Calculated properties

1. rhombohedral Cr2Se3 (R-3): PBEsol average volume per atom 19 Å³ per atom; vs experiment: volume 19.49 Å³/atom (diffraction)